First-principles data

Ni2 Y2 Zn1 [Immm, #71] by PBEsol => atomic volume 17.7 Å³/atom
Li1 Rh1 Se2 [P3̄m1, #164], at p = 4 GPa by PBEsol => atomic volume 16.4 Å³/atom
La5ZnPb3 [P63/mcm] by r2SCAN+rVV10 => atomic volume 31.8 Å³/atom
Ge1 Pb4 S5 [I4, #79], (001) plane strained biaxially by -0.8% by r2SCAN => atomic volume 25.3 Å³/atom
GdCuAl4Ge2 [R-3m] by r2SCAN => atomic volume 18.9 Å³/atom
Y4S3O4 [Amm2], at 3 GPa by PBEsol => atomic volume 16.0 Å³/atom
Cd2 Hg2 Mg1 Te5 [Imm2, #44], (001) plane strained biaxially by +4.5% by PBEsol => atomic volume 34.9 Å³/atom
Al4 Ir2 Rh1 [R3̄m, #166] by HSE06 => atomic volume 14.6 Å³/atom
Cr1 O4 Sc1 [I4₁/amd, #141], opposite spins on successive (001) layers by r2SCAN => atomic volume 11.7 Å³/atom
As7 Co3 Mn9 Tm2 [Pm, #6] by PBE => atomic volume 14.4 Å³/atom
ZrTe2 [P63mc] by SCAN+rVV10 => atomic volume 31.7 Å³/atom
Hf2 K1 La1 O6 [Amm2, #38], at p = 2.5 GPa by PBEsol => atomic volume 13.4 Å³/atom
CrAu2 [Pnma] by r2SCAN (remark: not the ground state) => atomic volume 17.0 Å³/atom
Be2 Mg1 S5 Zn2 [R3m, #160], ordered R3m structure with 10% unlike-atom pairs by PBEsol => atomic volume 17.8 Å³/atom
Sc2TiC2 [C2/m] by PBEsol => atomic volume 14.1 Å³/atom
Cr1 Cu1 Te2 [R3̄m, #166] by HSE06 => atomic volume 27.8 Å³/atom
Al5 Pd3 Ru3 Sn1 [Cmm2, #35] by r2SCAN => atomic volume 14.3 Å³/atom
Bi2 Eu1 Mg1 [I4/mmm, #139] by HSE06 => atomic volume 31.1 Å³/atom
Ba3 Mg4 Sb6 Zn2 [P31m, #157], -1.6% [112̄0] uniaxial strain by PBEsol => atomic volume 30.2 Å³/atom
Co2 Lu4 Ni1 Zn1 [R3̄m, #166] by SevenNet-l3i5 (machine-learned potential) => atomic volume 18.4 Å³/atom
La1 Pd1 [P6₃/mmc, #194] by BEEF-vdW => atomic volume 28.0 Å³/atom
B6 Ru12 Y1 [R3̄m, #166] by MACE-MPA-0 (machine-learned potential) => atomic volume 12.6 Å³/atom
O6 Pb2 Sc1 Ta1 [P4/mbm, #127] by PBEsol => atomic volume 13.3 Å³/atom
Al1 Fe1 H6 Na1 [P312, #149] by r2SCAN => atomic volume 8.8 Å³/atom
La4Ga3FeO12 [P-1] by HSE06 => atomic volume 11.9 Å³/atom
C15 NbCo₂, -3% [001] uniaxial strain by PBEsol => atomic volume 12.1 Å³/atom [expt.: unstrained NbCo2 (Fd-3m): volume 12.95 Å³/atom (diffraction)]
pyrite-type PdSe₂, +2% [010] uniaxial strain by LDA+SOC => atomic volume 19.0 Å³/atom [expt.: unstrained PdSe2 (Pbca): volume 21.20 Å³/atom (diffraction)]
Mn1 Se3 V1 [P2₁/m, #11], (001) plane strained biaxially by +0.75% by rVV10 => atomic volume 20.4 Å³/atom
Mo2 Re1 S8 Sn1 [Amm2, #38] by rVV10 => atomic volume 19.9 Å³/atom
IrNi2Ge4 [R-3m] by PBEsol => atomic volume 15.0 Å³/atom
C6Cl4O2 [P21/c], -1.5% biaxial strain in the (001) plane by r2SCAN+D3(BJ) => atomic volume 16.4 Å³/atom [expt.: unstrained C6Cl4O2 (P21/c): volume 16.71 Å³/atom (123 K, diffraction)]
Lu1 Te2 Tl1 [P6₃/mmc, #194] by PBEsol => atomic volume 32.0 Å³/atom